DFT results

PBE gives TiGeSe4 (space group P2/m) (on the lattice of TiSnSe4) a DOS at the Fermi level of 0.428 states/eV per atom.
PET-OMAD-S+D3(BJ) (machine-learned potential) predicts that cubic InAs (space group F-43m, cubic) ((001) biaxial strain, ε = -2.4%) (remark: without LO-TO splitting) has a highest phonon wavenumber at q = 0 (without LO–TO splitting) of 228 cm⁻¹. When unstrained InAs (F-43m) is measured, the highest zone-centre phonon is 221.8 cm⁻¹ (polycrystal, 295 K, micro-Raman).
HSEsol gives a two-dimensional (2D) nanosheet of SiSe2 an electron affinity χ of 5.13 eV.
PBE+D3(BJ) gives trigonal WHfS3Te (space group P3m1, trigonal) (at 1.5 GPa) an electronic density of states near the Fermi level (within about 0.2 eV) of 0.387 states/eV per atom.
PBE gives rhombohedral InGaAl2S6 (space group R3, rhombohedral) a calculated band gap of 1.28 eV.
rev-vdW-DF2 predicts that Sn2Si6C5Ge3 (space group P3m1) (+3% shear strain between [1-100] and [0001]) has an electronic density of states near the Fermi level (within about 0.4 eV) of 0.170 states/eV per atom, a strain energy per atom of 0.328 meV atom⁻¹ and a shear stress σ_s of 0.116 GPa.
PBEsol gives tetragonal IrPtCoAl3 (space group P4mm, tetragonal) (uniaxial [100] strain of -1.6%) a c lattice constant of 9.634 angstrom, a mass density of 11.25 g/cm^3, an average distance from each atom to its closest neighbor of 2.536 angstrom, a smallest first-neighbour distance of iridium of 2.579 angstrom, a maximum first-shell bond length around iridium of 3.061 angstrom and a mean strain normal to the load axis of 0.558 %.
BLYP gives orthorhombic Sc2Se3 (space group Pnma, orthorhombic) ((100) biaxial strain, ε = +1%) a calculated E_g (direct) of 0.375 eV. Experimentally, unstrained Sc2Se3 (Fddd) has a band gap of 2.13 eV.
PBEsol predicts that cubic NbP (space group F-43m, cubic) has a heat of formation of -0.02 eV/atom.
RPBE gives tetragonal RuNiCuAl (space group P4mm, tetragonal) an electronic density of states near the Fermi level (within about 0.2 eV) of 1.071 states/eV per atom and an average band velocity magnitude at E_F of 2.469 10⁵ m/s.
PBE+U gives cubic Rb4Ni3ZnF12 (space group Im-3m, cubic) a unit-cell parameter a of 8.290 angstrom.
PBEsol gives cubic ZrC (space group F-43m, cubic) (at the lattice parameters of TiC) an elastic stiffness constant C11 of 309.2 GPa, an elastic stiffness constant C12 of 322.5 GPa and an elastic stiffness constant C44 of 17.23 GPa.
PBE gives Lu2FeAl3 (space group R-3m) a unit-cell parameter a of 5.443 angstrom, a c lattice constant of 12.88 angstrom, a mass density of 7.337 g/cm^3 and an average distance from each atom to its closest neighbor of 2.805 angstrom.
PBE gives rhombohedral SiC (space group R-3m, rhombohedral) a mean atomic volume of 11.1 Å^3/atom. Measurements on SiC (R3m) find a volume of 10.33 Å³/atom (diffraction).
PBEsol predicts that orthorhombic La2Co2GaAs (space group Imm2, orthorhombic) has a heat of formation of -0.61 eV/atom.
PBE+D3(BJ) gives 4H-GaSe ((0001) biaxial strain, ε = -1.2%) a wavenumber of the lowest-lying optical phonon at the Brillouin zone centre (negative if imaginary) of 12.81 cm⁻¹.
PBEsol gives 15R-ZnS (space group R3m, rhombohedral) (remark: without LO-TO splitting) a highest phonon wavenumber at q = 0 (without LO–TO splitting) of 338 cm⁻¹. Experimentally, ZnS (F-43m) has a highest zone-centre phonon of 276.9 cm⁻¹ (inelastic neutron scattering at room temperature).
PBEsol gives Al2PAs (space group R3m) (-1% biaxial strain in the (0001) plane) a mean atomic volume of 21.4 Å^3/atom.
optB86b-vdW predicts that AlBP2 (space group P-3m1) has an electronic density of states near the Fermi level (within about 0.2 eV) of 0.294 states/eV per atom.
GLLB-SC gives a two-dimensional (2D) nanosheet of In4TeSeS2 (in-plane uniaxial ε = +2%, ⊥ shortest lattice translation) a harmonic mean of the directional hole effective masses of 0.293 m_0.
PBE gives Hf3CN2 (space group P-3m1) a heat of formation of -1.55 eV/atom.
LDA predicts that orthorhombic Hf3Nb4 (space group Fmm2, orthorhombic) (uniaxial [010] strain of -1.5%) has an electronic density of states near the Fermi level (within about 0.2 eV) of 1.571 states/eV per atom.
r2SCAN predicts that hexagonal TaSi2 ((11-20) biaxial strain, ε = -2.25%) has an electronic density of states near the Fermi level (within about 0.2 eV) of 0.294 states/eV per atom.
PBE predicts that trigonal PtSb2 (space group P-3m1, trigonal) has a heat of formation of -0.32 eV/atom. In the lab, PtSb2 (Pa-3) shows a formation enthalpy of -161 kJ/mol (at 298 K, by direct synthesis calorimetry).